| Compound | Space group | Case | measured | Functional | Remark | Result |
|---|---|---|---|---|---|---|
| PW | I41md | - | PW (B31, Pnma): superconducting temperature 1.01 K | anisotropic Eliashberg theory in PBEsol | - | critical temperature within the anisotropic Migdal–Eliashberg formalism 4.4 K |
| Li3MgSb3Zn2 | Imm2 | - | - | hybrid DFT (HSE06) | - | volume per atom 22.4 Å³/atom |
| Hf2MoTc3 | R-3m | - | - | DFT (r2SCAN) | - | formation energy from the elements -0.33 eV atom⁻¹ |
| Sb2Te3 | R3m | - | Sb2Te3 (rhombohedral, R-3m): band gap 0.3 eV | rev-vdW-DF2 | - | calculated electronic band gap 0.10 eV |
| ferroelectric LiNbO3 | R3c | - | density 4.64 g/cm³ (trigonal 3m, single crystal) | DFT (r2SCAN) | - | calculated density 4.64 g/cm^3; E_compound − E_competing phases -27 meV/atom; E_coh per atom 6.10 eV atom⁻¹ |
| F18Si2Tl6Zr | P-31m | - | - | DFT (r2SCAN) | - | magnetization M 0.00 μB/atom |
| Li2NO2V | Imm2 | - | - | hybrid DFT (HSE06) | - | calculated electronic band gap 3.68 eV |
| Cu3K3P2 | R-3m | - | - | DFT (r2SCAN) | - | largest principal effective mass of holes 3.89 mₑ; m*_DOS,h 2.49 mₑ; energy separation between the highest and second-highest valence bands at the VBM k-point 0.00 eV; smallest separation ΔE_min to the next band for near-edge hole states 0.00 eV |
| O8W2Zr | P-3m1 | - | O8W2Zr (P213): volume 17.44 Å³/atom (diffraction) | DFT (r2SCAN) | - | volume per atom 16.8 Å³/atom |
| B2NbO8Ta | I-4m2 | - | - | r²SCAN, for one domain at 0 K | - | absolute c-axis piezoelectric strain coefficient d_33 0.0 pC/N |
| Ca2H2Te | I4/mmm | - | - | r²SCAN+rVV10 | - | magnetization M 0.00 μB/atom |
| Mg2B2O5 | P-1 | - | - | r²SCAN+rVV10 | without LO-TO splitting | highest optical phonon frequency at Γ 1500 cm^-1 |
| AsBr12Ga4Rb3 | I23 | - | - | r²SCAN+rVV10 | - | calculated density 4.08 g/cm^3; E_coh per atom 3.03 eV atom⁻¹ |
| sillenite Bi12O20Si | - | - | - | DFT (r2SCAN) | - | magnetization M 0.00 μB/atom |
| Li8MgNp2O12 | P-1 | element: Np | - | harmonic phonons in HSE06 (as a correction to r²SCAN's) | - | per-axis RMS thermal displacement of Np atoms at 0 K from HSE06 0.0263 Å; per-axis RMS thermal displacement of Np atoms at 298 K from HSE06 0.064 Å |
| NiP3Si2 | Cc | - | - | DFT (r2SCAN) | - | volume per atom 17.2 Å³/atom |